Calculated properties

As measured, Na3SbO4 (P2/c) has a volume of 12.21 Å³/atom (diffraction). According to DFT (r2SCAN), monoclinic Na3SbO4 (P2/c) has a mean atomic volume of 12.1 Å3/atom.